Simulation summary

SnPt<sub>2</sub>Ca [P4/mmm, #123]
functional: r2SCAN+SOC
ΔE<sub>f</sub>: -0.63 eV atom⁻¹

ZnCo<sub>4</sub>Cr<sub>3</sub> [R-3m, #166]
functional: GGA-PBEsol
DOS within ~0.2 eV of E<sub>F</sub>: 0.911 states/eV per atom
near-E<sub>F</sub> spin polarization: 91.60 %
G<sub>Hill</sub>: 92.05 GPa
E<sub>VRH</sub>: 244.6 GPa
elastic stiffness coefficient c<sub>11</sub>: 413.0 GPa
elastic stiffness coefficient c<sub>12</sub>: 174.6 GPa

Ga<sub>2</sub>B<sub>2</sub>P<sub>3</sub>Sb [R3m, #160]
functional: vdW-DF2
cell volume per atom: 19.1 A^3/atom

LiK<sub>3</sub>Cs<sub>2</sub>F<sub>6</sub> [C2, #5]
functional: MS0
remark: doubtful
harmonic mean of the directional hole effective masses: 3.480 m_e

Hf2TaTiN2 [Amm2]
functional: DFT-LDA
DOS within ~0.2 eV of E<sub>F</sub>: 0.422 states/eV per atom

Ir<sub>4</sub>YLa [F-43m, #216]
functional: r²SCAN
free-carrier plasma energy averaged over all directions: 2.235 eV
orientation-averaged ρλ product: 32.97 10⁻¹⁶ Ω m²

Si6CSn2Ge3 [C2], +1.6% biaxial strain in the (001) plane
functional: BEEF-vdW
lowest optical phonon frequency at Γ (imaginary shown as negative): 76.03 cm^-1

TiNiNaS<sub>4</sub> [Cm, #8], at 2.5 GPa
functional: MACE-MPA-0 (machine-learned potential)
cell volume per atom: 18.7 A^3/atom

Ca3BrCl5 [Amm2]
functional: HSE06+BSE
binding energy of the lowest Q = 0 exciton: 0.915 eV
n<sub>BSE</sub>(589 nm): 1.986

Ga<sub>4</sub>SrO<sub>7</sub> [C2/c, #15], +1.6% uniaxial strain along [001]
functional: r2SCAN+D4
cell volume per atom: 14.2 A^3/atom
lab value: unstrained Ga4SrO7 (C2/c): volume = 14.11 Å³/atom (diffraction)

GaCe<sub>3</sub>N [Pm-3m, #221]
functional: r²SCAN
remark: doubtful
G<sub>Hill</sub>: 46.01 GPa
E<sub>VRH</sub>: 108.7 GPa
elastic stiffness coefficient c<sub>11</sub>: 130.8 GPa
elastic stiffness coefficient c<sub>12</sub>: 19.93 GPa
elastic stiffness coefficient c<sub>44</sub>: 40.62 GPa
Poisson's ratio ν<sub>H</sub> in the Hill approximation: 0.181

Cu<sub>2</sub>Rh [I4/mmm, #139]
functional: DFT-LDA
DOS within ~0.2 eV of E<sub>F</sub>: 1.033 states/eV per atom
⟨v<sub>F</sub>⟩: 3.262 10⁵ m/s
free-carrier plasma energy averaged over all directions: 6.037 eV
basal-plane Drude plasma energy ħω_p: 6.726 eV
Drude ħω_p (c-axis component): 4.341 eV
orientation-averaged ρλ product: 6.721 10⁻¹⁶ Ω m²

MgSrBaB<sub>2</sub>S<sub>6</sub> [Cm, #8]
functional: GGA-PBEsol
cell volume per atom: 21.2 A^3/atom

ZnPb<sub>2</sub>SeS<sub>2</sub> [C2/c, #15]
functional: vdW-DF-cx
harmonic mean of the directional hole effective masses: 0.374 m_e

Ir<sub>2</sub>BaBAs [I4mm, #107]
functional: HSE
calculated electronic band gap: 0.00 eV

Cu<sub>2</sub>Ir [C2/m, #12]
functional: DFT-LDA
DOS within ~0.2 eV of E<sub>F</sub>: 1.139 states/eV per atom